compound  space group  case  theory  remark  result  expt.
In2 O16 Rb2 Te6  P-1, No. 2  -  r²SCAN+D3  -  energy of formation -1.4 eV per atom  -
Bi2 Cd1 S4  C2/m, No. 12  using the r2SCAN-rVV10 relaxed structure  mTASK  -  calculated band gap 2.5 eV  -
NaCl-type BaS  -  using the r2SCAN-rVV10 relaxed structure  PBE0  -  calculated least direct gap 3.95 eV  smallest direct gap 3.94 eV (NaCl type, single crystal, 2 K, direct gap at X point)
KInS2  C2/c  -  vdW-DF3-opt2  -  calculated least direct gap 2.02 eV  -
cubic perovskite BaIrO3  -  -  rev-vdW-DF2  -  energy of formation -1.7 eV per atom  -
Ge3 O11 Pb5  P3, No. 143  -  rev-vdW-DF2  -  energy of formation -1.5 eV per atom  -
spinel FeCr2S4  -  -  MS2  -  calculated band gap 0.6 eV  -
YbCd6  I23  -  HSE06+D3  -  energy of formation -0.2 eV per atom  -
TlCl  Pm-3m  -  HSE06+D3  D3 may have made this false  energy of formation -1.1 eV per atom  formation enthalpy -1.062 eV/atom (298 K)
As1 Se2 Tl1  P2_1/c, No. 14  -  PBE0  it relaxed far from the starting structure  energy of formation -0.3 eV per atom  -
alpha-Sc  -  -  BEEF-vdW  -  isotropic shear modulus 29.9 GPa; isotropic Young's modulus 75.5 GPa; isotropic Poisson's ratio 0.263; elastic constant C11 94.0 GPa; elastic constant C12 35.4 GPa; elastic constant C13 35.8 GPa  shear modulus 29.1 GPa (α, close-packed hexagonal, 300 K), Young's modulus 75.2 GPa (298 K), Poisson's ratio 0.279 (α), C11 99.3 GPa (single crystal), C12 39.7 GPa (hexagonal, single crystal, 298 K), C13 29.4 GPa (hcp, single crystal, 298 K)
brown phase BaNd2CuO5  -  -  r2SCAN  -  lattice constant a 6.720 Å; lattice constant c 5.824 Å  a = 6.703, c = 5.819 Å
Br1 Cs1 I2 Pb1  Pnma, No. 62  using the r2SCAN-rVV10 relaxed structure  evGW0  -  calculated least direct gap 3.36 eV  -
Na1 O10 Te4 Y1  P4_2/nbc, No. 133  -  PBE  -  volume 18 Å³ per atom  volume 16.82 Å³/atom (298 K, diffraction)
Na1 S2 Yb1  R-3m, No. 166  -  HSEsol  in its own antiferromagnetic order  net moment 0.0 μB per atom  saturation moment per atom 0.4 μB (in a saturating field, in the basal plane, high-field magnetization)
Cd1 Te1  -  -  revPBE+D3  -  static permittivity 11  static permittivity 10.2 (zincblende, 300 K)
rock-salt SmTe  Fm-3m  4f electrons in the valence, on the r2SCAN+U structure  CAM-B3LYP  -  calculated least direct gap 4.23 eV  band gap 0.63 eV (cubic, 4f-5d transition)
B4 C1  Cm, No. 8  -  PBE  -  bulk modulus 238 GPa  B4 C1 (R-3m): bulk modulus 234.9 GPa (ceramic, 298 K, ultrasonic)
hcp Tc  P63/mmc  -  PBEsol, at 300 K with vibrations, on the crystal relaxed again in that  -  volume 14 Å³ per atom  volume 14.30 Å³/atom (diffraction)
Pd2ZrSn  Fm-3m  -  HSE06+D3  -  energy of formation -1.0 eV per atom  -
spessartine garnet Mn3Al2Si3O12  -  -  rVV10  -  lattice constant a 11.743 Å  a = 11.621 Å (garnet, 298 K, X-ray diffraction)
strontianite (SrCO3)  Pnma, No. 62  -  PBE+D3, Reuss's bound, as under hydrostatic pressure  -  bulk modulus 58 GPa  bulk modulus 58 GPa (strontianite, diamond-anvil direct volume measurement)
rock salt SrS  Fm-3m, No. 225  -  RPBE  -  TO phonon at Γ 160 cm⁻¹  zone-centre TO phonon 185 cm⁻¹
gamma-Ni2SiO4  -  -  LDA  -  energy of formation -1.7 eV per atom  formation enthalpy -1390 kJ/mol, or -2.058 eV/atom (powder, 298.15 K)